DFT results

We ran r2SCAN meta-GGA on wurtzite cadmium sulfide (P6_3mc) (ε = +2% along [11-20], all other strain components zero) and found that its E_strained − E_unstrained is 2.180 meV atom⁻¹ and its σ_uniaxial (tensile > 0) is 1.655 GPa. When VO (P4/nmm) is calculated with HSE06 hybrid DFT, the volume is 9 Å³/atom. As measured, VO (Fm-3m) has a volume of 8.74 Å³/atom (diffraction). When GeHgSeTe (P-6m2) is calculated with optB88-vdW, the volume is 36 Å³/atom. We ran vdW-DF2 on Hf2Pd3PtAu2 (C222) and found that its E_form is -0.7 eV/atom. We ran DFT (PBEsol) on LaAuZnP2 (P3m1) (remark: doubtful: the cell is unstable against strain in DFT) and found that its single-crystal elastic constant C11 is 167.4 GPa, its single-crystal elastic constant C12 is 54.94 GPa, its single-crystal elastic constant C13 is 56.81 GPa, its single-crystal elastic constant C33 is 156.7 GPa and its single-crystal elastic constant C44 is -35.85 GPa. We ran r2SCAN meta-GGA on Sr3Zn (P4/mmm) and found that its a-axis lattice constant is 4.009 angstrom, its cell parameter along the c axis is 10.43 angstrom, its theoretical density is 3.251 g/cm³, its average distance from each atom to its closest neighbor is 3.544 angstrom and its avg. distance from Sr to its 12 NNs is 4.005 angstrom. We ran r2SCAN meta-GGA on Fr2CuAgTiTe4 (C222) and found that its max. Γ phonon freq. (computed cell) is 282.8 cm^-1 and its mixing energy relative to Fr2Cu2TiTe4 and Fr2Ag2TiTe4 in the C222 structure is -0.692 meV atom⁻¹. When Ti2AgZn (I4/mmm) is calculated with PET-OMat-S (machine-learned potential) (remark: without LO-TO splitting), the maximum zone-center phonon frequency (no LO-TO splitting) is 215 cm^-1. When VSi5C6 (P3m1) is calculated with PET-OMat-S (machine-learned potential), the Voigt–Reuss–Hill shear modulus is 132.8 GPa, the polycrystalline Young's modulus (Hill) is 327.7 GPa, the single-crystal elastic constant C11 is 432.0 GPa, the single-crystal elastic constant C12 is 108.4 GPa, the single-crystal elastic constant C13 is 75.58 GPa and the single-crystal elastic constant C33 is 463.8 GPa. We ran DFT (PBEsol) on CoPtMn (Imm2) (remark: doubtful) and found that its E_form is -0.1 eV/atom. When TaPt8 (I4/mmm) is calculated with r2SCAN+SOC, the mean density of states in a window of roughly ±0.2 eV centred on E_F is 0.822 states/eV per atom. When W3Ag (Immm) is calculated with DFT-LDA, the mean density of states in a window of roughly ±0.2 eV centred on E_F is 0.670 states/eV per atom and the Fermi velocity averaged over the Fermi surface is 4.112 10⁵ m/s. We ran PET-MAD-S 1.6 (machine-learned potential) on Cd6Te5Se (P31m) and found that its volume is 34 Å³/atom. We ran PET-OMat-S (machine-learned potential) on Ti6GaSi (P-6m2) (remark: without LO-TO splitting) and found that its maximum zone-center phonon frequency (no LO-TO splitting) is 321 cm^-1. We ran AM05 on Sr2Mg2Au2SiGe3 (C2) and found that its mean density of states in a window of roughly ±0.4 eV centred on E_F is 0.235 states/eV per atom. We ran HSE06 hybrid DFT on Nb3Ru2Mo2 (R-3m) and found that its mean density of states in a window of roughly ±0.2 eV centred on E_F is 0.678 states/eV per atom. When TiV2Si2 (P4/mbm) is calculated with WC (remark: doubtful: it includes the strain energy of another functional's geometry), the E_form is -0.6 eV/atom. We ran RPA@r2SCAN on ordered Zr0.25Ti0.75N (I4/mmm) and found that its E_form is -1.7 eV/atom. When Sc3Zn2Sn (P4/mmm) is calculated with DFT (PBEsol), the volume is 19 Å³/atom. We ran DFT (PBEsol) on BeCdZn2Te4 (P-4m2) and found that its electron effective mass m* is 0.11 m₀. We ran MACE-MPA-0 (machine-learned potential) on Ag2O3 (Fdd2) (-2% biaxial strain in the (100) plane) and found that its E_strained − E_unstrained is 3.470 meV atom⁻¹ and its average in-plane normal stress (+ tensile, − compressive) is -2.137 GPa. When SrYAuSTe2 (Cmcm) is calculated with r2SCAN meta-GGA (remark: without LO-TO splitting), the maximum zone-center phonon frequency (no LO-TO splitting) is 215 cm^-1. When ordered LiBeP0.5Sb0.5 (P4mm) is calculated with DFT (PBEsol) (remark: doubtful), the mean high-frequency relative permittivity is 10.13 and the orientationally averaged refractive index in the long-wavelength limit is 3.183. When BaSbAsBi (Cm) is calculated with DFT-LDA, the max. Γ phonon freq. (computed cell) is 191.2 cm^-1.